We ran HSE06 on NaLiTa2O6 in R3 (SL with (m, n) = (2, 2)) and found that its mean electron mass is 0.75 electron masses.
We ran PET-OMat-S (machine-learned potential) on MgZnC in P4/mmm (SL with (m, n) = (2, 2)) and found that its volume is 12.6 Å³ per atom.
When CsMnBr3 in P6_3/mmc is calculated with HSE06 (remark: not the ground state), the energy of formation is -1.66 eV per atom.
We ran r2SCAN on Mg2LiY in P4/mmm (SL with (m, n) = (3, 3)) and found that its density of states within about 0.4 eV of the Fermi level is 0.692 states/eV per atom.
When Y5B in R-3m is calculated with r2SCAN, the density of states within about 0.4 eV of the Fermi level is 1.460 states/eV per atom.
When Ni2Ga2Al in P-3m1 is calculated with HSE12s, the density of states within about 0.4 eV of the Fermi level is 0.221 states/eV per atom.
When ordered Ba0.5Sr0.5Pb2 in P2/m (SL with (m, n) = (1, 1)) is calculated with HSE12s, the calculated band gap is 0.00 eV.
We ran r2SCAN on L11 PtAg in R-3m and found that its density of states within about 0.4 eV of the Fermi level is 0.395 states/eV per atom.
When cubic perovskite LaAlO3 is calculated with HSE06, the mean electron mass is 0.45 electron masses.
We ran HSE06 on YPtPdIn in P6_3mc and found that its calculated band gap is 0.00 eV.
We ran r2SCAN on Th2SnPbS6 in P-1 (2 + 2 superlattice) and found that its energy of formation is -1.57 eV per atom.
We ran r2SCAN on LaCoGa2Bi in P4/mmm and found that its bulk modulus is 72 GPa.
We ran LAK on MgTiIrZn in F-43m and found that its reflectance at 589 nm is 54.60 %, its refractive index at 589 nm is 3.834, its extinction coefficient at 589 nm is 3.227, its refractive index at 193 nm is 1.109 and its extinction coefficient at 193 nm is 2.202.
We ran PBEsol on In3GaSe2S2 in Pm and found that its mean distance from Se to its 3 nearest neighbours is 2.609 Å.
We ran SCAN on Zr2PtCo3Si4 in P-4m2 and found that its density of states within about 0.4 eV of the Fermi level is 0.433 states/eV per atom.
We ran SevenNet-l3i5 (machine-learned potential) on Co10CuPd in P-6m2 (SL with (m, n) = (2, 2)) and found that its volume is 11.5 Å³ per atom.
When Rb2InGaAs2H2 in P3m1 (SL with (m, n) = (3, 3)) is calculated with PET-OMAD-S (machine-learned potential), the energy of formation is -0.35 eV per atom.
When ZrTiGe4 in F222 (1 + 1 superlattice) is calculated with r2SCAN, the density of states within about 0.4 eV of the Fermi level is 0.346 states/eV per atom.
We ran TPSS on LiLuPdSi in F-43m and found that its mean electron mass is 0.39 electron masses.
We ran BLYP on A-type Y2O3 in P-3m1 and found that its bulk modulus is 130 GPa. In the lab, Y2O3 (Ia-3) shows a bulk modulus of 148.9 GPa (polycrystal, 99.7% dense, ultrasonic).
We ran OFR2 on CrFe2Ru in I-4m2 (remark: doubtful) and found that its net moment is 0.66 μB per atom.
When BeAl2Te4 in I-4 is calculated with BEEF-vdW, the energy of formation is -0.41 eV per atom.
We ran PBEsol on Sr2Pd4ZnGe3 in P-4m2 and found that its density of states within about 0.4 eV of the Fermi level is 0.520 states/eV per atom.
When Ti2MgZnGa2 in P-6m2 (SL with (m, n) = (1, 1)) is calculated with HSE06, the calculated band gap is 0.00 eV.
We ran PBEsol on Ga2GeTe in R-3m and found that its energy of formation is -0.01 eV per atom.
When Sr2Au3Al4As in P-4m2 is calculated with r2SCAN, the density is 7.383 g/cm³, the mean distance to the nearest neighbour is 2.751 Å, the lattice constant a is 4.531 Å, the lattice constant c is 10.40 Å and the mean distance from Sr to its 18 nearest neighbours is 3.501 Å.
When MoTe2F in R-3m is calculated with SCAN+rVV10 (remark: doubtful: the cell's symmetry or starting geometry may have kept it from a lower structure), the density of states within about 0.4 eV of the Fermi level is 0.502 states/eV per atom.
When FeCo2Pt2Pd3 in P4/nmm (2 + 2 superlattice) is calculated with SOGGA, the density of states within about 0.4 eV of the Fermi level is 1.065 states/eV per atom, the spin polarisation near the Fermi level is -31.86 % and the largest spin moment on one atom is 2.952 μB.
We ran WC on Sc2Ag2Cu2InGa in P-4m2 (1 + 1 superlattice) and found that its density of states within about 0.4 eV of the Fermi level is 0.382 states/eV per atom.
When PdPtSi in P4/mmm (SL with (m, n) = (2, 2)) is calculated with PET-OMat-S (machine-learned potential), the bulk modulus is 174 GPa.
We ran OFR2 on Sc8FeRuCo2 in P422 (SL with (m, n) = (1, 1)) and found that its density of states within about 0.4 eV of the Fermi level is 1.041 states/eV per atom.
We ran PET-OMat-S (machine-learned potential) on TiTaV2Ge2 in P4mm and found that its shear modulus (Hill average) is 55.75 GPa, its Young's modulus (Hill average) is 150.7 GPa, its elastic constant C11 is 205.3 GPa, its elastic constant C12 is 193.3 GPa, its elastic constant C13 is 99.21 GPa and its elastic constant C33 is 324.6 GPa.